Calculated properties

DFT-PBEsol run on rocksalt BrK (space group #225) finished: maximum phonon frequency at Γ (simulation cell) = 125.0 cm-1, ν_VRH = 0.279, longitudinal wave velocity of the polycrystalline aggregate = 3.087 km/s, polycrystalline transverse sound velocity = 1.709 km/s, θD from the mean sound velocity = 173.7 K; vs experimental value: Poisson's ratio = 0.3 (rocksalt), longitudinal speed of sound = 3.051 km/s (rock salt, single crystal, 300 K, Hill average of single-crystal constants, ultrasonic pulse), transverse speed of sound = 1.695 km/s (isotropic speed), Debye temperature = 180 K (calorimetric)
PET-OMat-S+D3(BJ) (machine-learned potential) run on half-Heusler AsLiZn, -2% biaxial strain in the (001) plane finished: volume = 16.2 Å3/atom